Computed values

K2Na2PoS [P4/nmm]
functional: PET-MAD-S 1.6+D3(BJ) (machine-learned potential)
Hill-averaged shear modulus G_H: 11.22 GPa
E_Hill: 28.70 GPa
C11: 40.74 GPa
C12: 5.20 GPa
C13: 17.06 GPa
C33: 36.19 GPa

Ni3GeSi2 [Pmm2]
functional: r²SCAN
electronic density of states near the Fermi level (within about 0.4 eV): 0.283 states/eV per atom

TaTe2 [R3m], at 6 GPa
functional: optB88-vdW
cell volume per atom: 25 Å³ per atom
experimental value: TaTe2 (C2/m) at ambient pressure: volume = 26.32 Å³/atom (diffraction)

MnFe2Si3 [Cmmm]
functional: PBEsol
magnetization M: 0.7 μ_B/atom